At the r²SCAN+rVV10 level, ZnSbCl7 (space group C2) shows a volume per atom of 25 Å3/atom.
According to r²SCAN+U, Ge3MoO6 (space group R-3) has a volume per atom of 15 Å3/atom.
At the r2SCAN level, Pd6LaSi3 (space group P21/m) shows a volume per atom of 17 Å3/atom.
At the r2SCAN level, Ta2NdRbO6 (space group P21/c) shows a volume per atom of 13 Å3/atom.
At the r2SCAN level, Zn4IrC3 (space group P-1) shows a volume per atom of 13 Å3/atom.
According to r2SCAN, Au2ScRuO6 (space group Pmma) has a volume per atom of 13 Å3/atom.
At the r2SCAN level, Nb3InO6 (space group P21) shows a volume per atom of 14 Å3/atom.
At the r2SCAN level, PbGa6ZnAs8 (space group F-43m) shows a volume per atom of 24 Å3/atom.
At the r²SCAN+rVV10 level, IrAuO4 (space group R-3m) shows a volume per atom of 13 Å3/atom.
According to r²SCAN+rVV10, Bi2SiS5 (space group P21/c) has a volume per atom of 24 Å3/atom.
According to r2SCAN, Sc2Ca2O5 (space group P-1) has a volume per atom of 13 Å3/atom.
According to r2SCAN, Rh2Si3Bi (space group P2/m) has a volume per atom of 18 Å3/atom.
According to r²SCAN+rVV10, InAlSn3N4 (space group P3m1) has a volume per atom of 18 Å3/atom.
According to r2SCAN, Y2ThFeC3 (space group P4/mmm) has a volume per atom of 17 Å3/atom.
According to r2SCAN, ZnAl2S4 (space group Cc) has a volume per atom of 22 Å3/atom. Measurements on ZnAl2S4 (Fd-3m) find a volume of 17.88 Å³/atom (diffraction).
According to r2SCAN, Co3GdB2 (space group P6/mmm) has a volume per atom of 11 Å3/atom. As measured, it has a volume of 11.29 Å³/atom (diffraction).
At the r2SCAN level, YTa3V2Fe12 (space group I-4m2) shows a volume per atom of 14 Å3/atom.
According to r²SCAN+rVV10, Rh2SbTe6 (space group Pnnm) has a volume per atom of 26 Å3/atom.
According to r2SCAN, Zn2PN3 (space group Cc) has a volume per atom of 10 Å3/atom.
At the r²SCAN+rVV10 level, SnBi2O4 (space group P21/c) shows a volume per atom of 17 Å3/atom.
At the HSE06 level, VCu3O6 (space group P-1) shows a volume per atom of 12 Å3/atom.
According to r2SCAN, SnCuRu2 (space group P3) has a volume per atom of 15 Å3/atom.
At the r2SCAN level, cubic silicon pyrophosphate (space group Pa-3) shows a volume per atom of 11 Å3/atom. In the lab, SiP2O7 (P21/c) shows a volume of 11.01 Å³/atom (diffraction).
According to r2SCAN, Fe4ZrSc (space group F-43m) has a volume per atom of 15 Å3/atom.
At the r²SCAN+U level, TiZn4O5 (space group P21/c) shows a volume per atom of 12 Å3/atom.
At the r2SCAN level, Fe2KSb2 (space group Cmmm) shows a volume per atom of 26 Å3/atom.
At the r²SCAN+U+rVV10 level, Fe9(OH)27·5H2O (space group P1) shows a volume per atom of 8 Å3/atom.
At the r²SCAN+rVV10 level, PtSiSb2 (space group Cmc21) shows a volume per atom of 22 Å3/atom.
At the r²SCAN+rVV10 level, Sn18MgS41 (space group P1) shows a volume per atom of 25 Å3/atom.
At the r2SCAN level, V3BaNS4 (space group P21/m) (NSP calculation) shows a volume per atom of 20 Å3/atom.
According to r²SCAN+rVV10, rock-salt BaS (space group Fm-3m) has a volume per atom of 33 Å3/atom. When it is measured, the volume is 32.58 Å³/atom (diffraction).
According to r2SCAN, Mn2GaC MAX phase (space group P63/mmc) has a volume per atom of 11 Å3/atom.